* Hf2WSi3C6 (P3m1): TASK density of states within about 0.4 eV of the Fermi level 0.162 states/eV per atom
* D019 Ti3Sn (P6_3/mmc), As substituting for Sn (As_{Sn}), 1 of 6 replaced: HSE06 density of states within about 0.4 eV of the Fermi level 0.770 states/eV per atom
* Ba3Ir4In4 (I-42m), neutral interstitial N atom (N_{i}), 33-atom simulation cell: HSE06 density of states within about 0.4 eV of the Fermi level 0.520 states/eV per atom
* Zn2Cr3O8 (C2/m), Ga substituting for Zn (Ga_{Zn}), 1 of 4 replaced: r2SCAN density of states within about 0.4 eV of the Fermi level 0.278 states/eV per atom, spin polarisation near the Fermi level 100 %, net spin moment of the cell 13 μB, largest spin moment on one atom 2.034 μB
* pyrite-type PdSe2, Nb substituting for Pd (Nb_{Pd}), 1 of 8 replaced: r2SCAN+SOC density of states within about 0.4 eV of the Fermi level 0.598 states/eV per atom
* SrMgCu2Si2 (P-3m1), neutral antisite Cu on the Mg sublattice (Cu_{Mg}), 24-atom simulation cell: PBEsol density of states within about 0.4 eV of the Fermi level 0.402 states/eV per atom
* Ba2Ag3ZnAl4 (P-4m2): r2SCAN+SOC density of states within about 0.4 eV of the Fermi level 0.556 states/eV per atom
* Hf4Se5Te3 (P3m1), S substituting for Se (S_{Se}) (site 3 of 5), 1 of 15 replaced: rev-vdW-DF2 (remark: doubtful: the average over energy may be far from the value at the Fermi level itself, and can even change the other way) density of states within about 0.4 eV of the Fermi level 0.247 states/eV per atom
* La2Pd4Sn3Ge (C222), Mg substituting for Sn (Mg_{Sn}) (4-fold site), 1 of 9 replaced: HSE06 density of states within about 0.4 eV of the Fermi level 0.450 states/eV per atom
* Zr3ZnIn2 (P4/mmm), Pb substituting for In (Pb_{In}), 1 of 18 replaced: r2SCAN density of states within about 0.4 eV of the Fermi level 0.708 states/eV per atom
* Fe3CoPdNi (Pm): GAM density of states within about 0.4 eV of the Fermi level 0.895 states/eV per atom, spin polarisation near the Fermi level -71.66 %, largest spin moment on one atom 2.963 μB
* NbRu2Al (Fm-3m), Bi substituting for Nb, 25% Bi: HSE06 density of states within about 0.4 eV of the Fermi level 0.045 states/eV per atom
* CaNi4Al8 (C2/m), neutral Al-site vacancy (V_{Al}) (14-fold site), 26-atom simulation cell: HSE06 density of states within about 0.4 eV of the Fermi level 0.280 states/eV per atom
* V4C3 (Cmmm), neutral C-site vacancy (v_{C}) (site 1 of 2), 28-atom simulation cell: HISS density of states within about 0.4 eV of the Fermi level 0.418 states/eV per atom
* Hg2NbF6 (P-31m), neutral F vacancy, 27-atom cell: HSE06 density of states within about 0.4 eV of the Fermi level 0.028 states/eV per atom
* Ag2Zn2Sn (P4/mbm), Li substituting for Zn, 1 in 12: HSE06 density of states within about 0.4 eV of the Fermi level 0.249 states/eV per atom
* perovskite Ti3AlC: PBEsol density of states within about 0.4 eV of the Fermi level 0.655 states/eV per atom, shear modulus (Hill average) 108.2 GPa, Young's modulus (Hill average) 265.9 GPa, elastic constant C11 346.9 GPa, elastic constant C12 71.94 GPa, elastic constant C44 92.13 GPa; vs lab value: shear modulus 83.4 GPa (powder), Young's modulus 208.9 GPa (powder)
* Zr2MnIr2CuAl2 (P-4m2): vdW-DF-cx density of states within about 0.4 eV of the Fermi level 0.508 states/eV per atom
* SrGa2Al6 (P4/mmm): r2SCAN+rVV10 density of states within about 0.4 eV of the Fermi level 0.388 states/eV per atom
* Ti4CO5 (P-1), neutral O vacancy (site 1 of 3), 30-atom cell: GFN1-xTB (tight binding) density of states within about 0.4 eV of the Fermi level 1.397 states/eV per atom
* YScSb2 (R-3m): r2SCAN density of states within about 0.4 eV of the Fermi level 0.143 states/eV per atom
* LaPdGa (P31m), In substituting for Ga (In_{Ga}), 1 of 9 replaced: r2SCAN+SOC density of states within about 0.4 eV of the Fermi level 0.595 states/eV per atom
* In3Se (R-3m), I substituting for Se (I_{Se}), 1 of 7 replaced: r2SCAN density of states within about 0.4 eV of the Fermi level 0.376 states/eV per atom
* Ti3Ni (Imm2), Al substituting for Ni (Al_{Ni}), x_Al = 20%: r2SCAN density of states within about 0.4 eV of the Fermi level 1.075 states/eV per atom